1. Co8RhIr [P21/m], 2:2 superlattice: DFT-PBEsol mean interatomic distance between iridium and its 12 nearest neighbouring atoms 2.539 angstrom, mean interatomic distance between rhodium and its 12 nearest neighbouring atoms 2.538 angstrom
2. NaAgCu2Zr2S6 [Amm2], 1 + 1 superlattice: DFT-PBEsol average volume per atom 18.2 Å^3/atom
3. GaAlAgS3Br [Pm], 2:2 superlattice: DFT-r2SCAN formation energy from the elements -0.92 eV/atom
4. ZnSiAsP [I212121], 1:1 superlattice: DFT-HSE06 calculated band gap Eg 1.87 eV
5. Sc2TaNbN4 [R3m], 1 + 1 superlattice: DFT-PBEsol formation energy from the elements -1.74 eV/atom
6. Ni2SrBaS6 [P-6m2], 1:1 superlattice: PBEsol+DMFT largest long-lived d-shell local moment in the paramagnetic state 0.020 μB, largest unscreened (instantaneous) d-shell local moment 1.101 μB
7. Co3PdPt [Imm2]: OFR2 near-Fermi-level density of states (DOS, window half-width ≈ 0.4 eV) 0.964 states/eV per atom, spin polarization ratio near the Fermi energy -60.47 %, largest local magnetic moment (spin contribution) 1.892 μB
8. Ni2IrCoHf2Si6 [R3m], 1:1 superlattice: DFT-PBEsol calculated band gap Eg 0.00 eV
9. NiFeRh2Zr8 [P4212], 2:2 superlattice: PET-OMat-S (machine-learned potential) formation energy from the elements -0.39 eV/atom
10. GaAlS2Te [Imm2], 1:1 superlattice: DFT (LDA) onset of the high-absorption region (α ≥ 10/μm) 2.588 eV, reflectance (589 nm) 27.93 %, index of refraction at 589 nm 3.239, extinction coefficient at 589 nm 0.087, index of refraction at 193 nm 2.029, extinction coefficient at 193 nm 2.020
11. LaCaTe2 [P4/mmm]: PET-OMAD-S (machine-learned potential) bulk elastic modulus 49 GPa
12. α-cristobalite GeO2 [P41212]: SG4 directional harmonic mean hole mass ⟨1/mh*⟩⁻¹ 2.681 m0
13. RhCoCr4 [Pmma], 2:2 superlattice: DFT-PBEsol formation energy from the elements 0.12 eV/atom
14. Fe3Cr3N2 [P321], 1:1 superlattice: DFT-PBEsol net magnetic moment μ 0.72 μB per atom
15. NiPtZn6 [P4/mmm], 1 + 1 superlattice: PET-OMat-S (machine-learned potential) average volume per atom 13.9 Å^3/atom
16. Cd2Zn2S2SeTe [P-4], 2:2 superlattice: DFT-HSE06 median optical transition energy E_med 6.367 eV
17. YbNi2As2 [I4/mmm]: DFT-r2SCAN average volume per atom 15.9 Å^3/atom
18. CrFeIr6 [Pmma], 2 + 2 superlattice: r2SCAN+SOC (remark: not the ground state) net magnetic moment μ 0.58 μB per atom
19. MnP-type RhSi: DFT-r2SCAN formation energy from the elements -0.84 eV/atom; vs lab value: RhSi (P213): formation enthalpy = -122.17 kJ/mol
20. NbS2H [R3m]: r2SCAN+D3(BJ) formation energy from the elements -1.05 eV/atom
21. Ga2ZnSe4 [P-42m]: CAM-B3LYP calculated band gap Eg 4.62 eV; vs lab value: Ga2ZnSe4 (phase not stated): band gap = 2.2 eV (298 K, approximate)
22. BiRh2SbS2 [P21], 4:4 superlattice: DFT-r2SCAN calculated band gap Eg 0.76 eV
23. GaAl2WHf2 [C2/m]: rMS-RPBEl average volume per atom 17.3 Å^3/atom
24. GaNbTaC [Pm], 1:1 superlattice: DFT-r2SCAN calculated band gap Eg 0.00 eV
25. Co3V [Pm-3m]: RPA@r2SCAN formation energy from the elements -0.07 eV/atom
26. Li3AgH4Se2S2 [P1], 1 + 1 superlattice: DFT-HSE06 theoretical density 2.773 g/cm^3, average distance from each atom to its closest neighbor 1.775 angstrom, unit cell dimension a 5.810 angstrom, lattice parameter b 5.832 angstrom, cell length c 6.283 angstrom, nearest-neighbor distance averaged over Se atoms 1.467 angstrom
27. Ag2ScInS4 [P2221], 2 + 2 superlattice: PET-MAD-S 1.6 (machine-learned potential) Voigt–Reuss–Hill shear modulus 9.06 GPa, Young's modulus (Voigt–Reuss–Hill average) 25.74 GPa, Poisson's ratio (Voigt–Reuss–Hill average) 0.421, vL (polycrystal) 3.934 km/s, vt (polycrystal) 1.453 km/s, θD from elastic constants 169.4 K
28. SnCs2GeI6 [Fm-3m], 1:1 superlattice: DFT-PBEsol calculated band gap Eg 0.18 eV; vs lab value: SnCs2GeI6 (alloy, R3m): band gap = 1.5 eV (film, optical absorption)
29. Cu3Pt [I4/mmm]: DFT-r2SCAN formation energy from the elements -0.16 eV/atom; vs lab value: Cu3Pt (Pm-3m): formation enthalpy = -43.19 kJ/mol (powder, direct synthesis calorimetry)
30. NiPt4Fe3 [I4/mmm]: DFT-r2SCAN near-Fermi-level density of states (DOS, window half-width ≈ 0.4 eV) 0.600 states/eV per atom, spin polarization ratio near the Fermi energy -52.32 %, largest local magnetic moment (spin contribution) 3.468 μB, orbital magnetic moment μL of the most magnetic species 0.065 μB
31. SnAlPd2 [P21/c], 2:2 superlattice: DFT-PBEsol bulk elastic modulus 131 GPa
32. Hf2C [P-3m1]: DFT-PBEsol near-Fermi-level density of states (DOS, window half-width ≈ 0.4 eV) 0.718 states/eV per atom